HSE06 hybrid DFT predicts that Li8MoO24Ta7 in Cm has a computed E_gap of 2.08 eV.
r2SCAN meta-GGA predicts that La6Zn2O10(O2) in Cm has a computed E_gap of 2.97 eV.
HSE06 hybrid DFT gives CsTe4 in P21/c a computed E_gap of 0.90 eV.
DD-r2SCANH with spin-orbit coupling predicts that Cu2GeO3 in Cc has a computed E_gap of 1.75 eV.
HSE06 hybrid DFT predicts that Rb2Mn2C12O12·2H2O in P21/c has a computed E_gap of 3.62 eV.
DD-r2SCANH with spin-orbit coupling gives AlAsSeZn in R3m a computed E_gap of 2.64 eV.
HSE06 hybrid DFT gives thiogallate-type Al2CdSe4 a computed E_gap of 3.13 eV. Experimentally, it has a band gap of 3.08 eV (13 K, optical energy gap).
r2SCAN meta-GGA predicts that CrTe5 in P2/m has a computed E_gap of 0.00 eV.
HSE06 hybrid DFT gives trigonal H3Lu a computed E_gap of 0.00 eV.
HSE06 hybrid DFT gives Al2OTi6 in Fm-3m a computed E_gap of 0.21 eV.
r2SCAN meta-GGA gives HfZrCo4B4 in P4/mmm a computed E_gap of 0.00 eV.
r2SCAN meta-GGA predicts that CaAg2Bi2 in Cmcm has a computed E_gap of 0.00 eV.